Q: What does r2SCAN give for MgCuN [P42/mmc] (remark: doubtful)?
A: The formation energy from the elements is -0.37 eV atom⁻¹.

Q: What does PBEsol give for Ca4AsS2Cl [I4/mmm] (remark: without LO-TO splitting)?
A: The highest-frequency Γ mode without LO–TO splitting is 235 cm-1.

Task: estimate the PBEsol result for La3ZnSn2 [P4/mmm].
Answer: ρλ perpendicular to the c-axis 13.88 10⁻¹⁶ Ω m², product of resistivity and electron mean free path along the c direction 23.26 10⁻¹⁶ Ω m², Poisson's ratio (Voigt–Reuss–Hill average) 0.342, polycrystalline P-wave velocity 3.317 km s⁻¹, polycrystalline shear wave velocity 1.625 km s⁻¹ and ΘD (elastic) 179.9 K

Task: estimate the r2SCAN result for Ga4P2AsSb [P3m1] (uniaxially strained by -2% along [1-100]).
Answer: lowest Γ-point phonon frequency excluding acoustic modes (imaginary reported as negative) 43.44 cm-1

Q: What does PBEsol give for HfRu2Sb [P4/mmm]?
A: The single-crystal elastic constant C13 is 165.0 GPa, the single-crystal elastic constant C33 is 327.3 GPa, the single-crystal elastic constant C44 is 84.49 GPa, the polarization-averaged intraband plasma energy is 3.726 eV, the in-plane Drude plasma frequency is 2.758 eV and the free-carrier plasma energy in the c direction is 5.142 eV.

Task: estimate the r2SCAN+D3(BJ)-ATM result for polar orthorhombic ZrO2.
Answer: average high-frequency dielectric constant 5.038 and orientationally averaged refractive index in the long-wavelength limit 2.245
Experiment gives ZrO2 (phase not stated) an electronic permittivity of 4.8 (from refractive index squared) and a refractive index of 2.19 (average index).

Q: What does HSE06+D3(BJ) give for LiZnCl3 [Cmc21] (remark: without LO-TO splitting)?
A: The highest-frequency Γ mode without LO–TO splitting is 339 cm-1.

Q: What does r2SCAN-L give for TaNbMoMn [Imm2]?
A: The density of electronic states g(E) within roughly 0.4 eV on either side of the Fermi level is 0.678 states/eV per atom.

Q: What does PBEsol give for Au2NiGa [P4/mmm]?
A: The bulk modulus K is 169 GPa.

Q: What does r2SCAN give for ZrAuCu4 [F-43m]?
A: The lowest Γ-point phonon frequency excluding acoustic modes (imaginary reported as negative) is 106.6 cm-1.

Task: estimate the PBEsol result for Pd4Al3 [Immm].
Answer: volume 14.4 Å³/atom

Task: estimate the LDA result for FeTl3 [P42/mnm].
Answer: net magnetic moment μ 0.62 Bohr magnetons per atom

Q: What does SevenNet-0 (machine-learned potential) give for MgBi2HfO6 [R3]?
A: The single-crystal elastic constant C44 is 38.67 GPa, the Poisson's ratio (Voigt–Reuss–Hill average) is 0.292, the polycrystalline P-wave velocity is 4.030 km s⁻¹, the polycrystalline shear wave velocity is 2.186 km s⁻¹ and the ΘD (elastic) is 302.9 K.

Task: estimate the r2SCAN result for Na3PSe4 [Pmn21].
Answer: crystal density 2.881 g/cm³, average nearest-neighbor distance 2.442 angstrom, lattice constant a 8.865 angstrom, b lattice parameter 7.616 angstrom, length of lattice vector c 7.099 angstrom and mean distance between the sodium site and the 6 closest atoms 3.312 angstrom

Q: What does PBEsol0 give for NaAgLiSb [P63mc] ((0001) biaxial strain, ε = -0.5%)?
A: The calculated band-gap energy is 1.01 eV.

Q: What does HSE12 give for RuCuP [F-43m]?
A: The calculated band-gap energy is 0.00 eV.

Task: estimate the HSE06 result for NbO [P4/nmm].
Answer: volume 11.5 Å³/atom
As measured, NbO (Pm-3m) has a volume of 12.44 Å³/atom (diffraction).

Q: What does PBEsol give for cubic Laves phase NbCo2?
A: The density of electronic states g(E) within roughly 0.2 eV on either side of the Fermi level is 1.564 states/eV per atom.

Task: estimate the PBEsol result for TiRh2Al [Fm-3m].
Answer: lowest Γ-point phonon frequency excluding acoustic modes (imaginary reported as negative) 155.8 cm-1

Task: estimate the SCAN result for MoSi2-type Ti2Zn [I4/mmm].
Answer: formation energy from the elements -0.22 eV atom⁻¹

Q: What does r2SCAN give for BaAu2SiTe3Se [P1] (+1.6% uniaxial strain along [100])?
A: The strain energy per atom is 0.573 meV/atom and the uniaxial stress (+ tensile, − compressive) is 0.348 GPa.

Q: What does HSE06 give for ScNi5 [F-43m] ((111) biaxial strain, ε = -0.8%)?
A: The lowest Γ-point phonon frequency excluding acoustic modes (imaginary reported as negative) is 118.3 cm-1.

Task: estimate the rev-vdW-DF2 result for GaSc2AlN4 [Pmmm].
Answer: directionally averaged hole effective mass (harmonic mean) 0.290 m_e

Task: estimate the r2SCAN result for RhGa3 [Pm-3m].
Answer: crystal density 8.802 g/cm³, average nearest-neighbor distance 2.751 angstrom, lattice constant a 3.890 angstrom and mean distance between the gallium site and the 12 closest atoms 2.751 angstrom

Q: What does RPA@r2SCAN give for Ti2Mo2CN3 [Imm2]?
A: The formation energy from the elements is -0.85 eV atom⁻¹.

Q: What does LAK give for Sr2ScTaO6 [P4/mmm]?
A: The CBM effective mass is 0.65 m_e.

Task: estimate the rVV10 result for Mo2CrS2Se4 [P3m1] ((0001) biaxial strain, ε = -2%) (remark: not the ground state; doubtful).
Answer: volume 19.7 Å³/atom

Q: What does M06-SX give for CaYSe2 [P4/mmm]?
A: The density of electronic states g(E) within roughly 0.2 eV on either side of the Fermi level is 0.217 states/eV per atom and the average vF is 10.96 10⁵ m/s.

Task: estimate the r2SCAN result for Fe2CoPd2Ni [P4mm].
Answer: volume 12.7 Å³/atom

Q: What does DD-r2SCANH give for ZnCN2 [I-42d] (uniaxially strained by -1.5% along [110])?
A: The calculated band-gap energy is 6.10 eV.
Experimentally, unstrained ZnCN2 (I-42d) has a band gap of 4.32 eV (indirect gap).

Task: estimate the DD-r2SCANH result for YAlF6 [Fm-3m] (in the YGaF6 lattice).
Answer: calculated minimum vertical band gap 13.56 eV

Q: What does HSE06 give for In3AlNAs3 [Pmm2] (at 2 GPa) (remark: doubtful)?
A: The calculated minimum vertical band gap is 0.246 eV.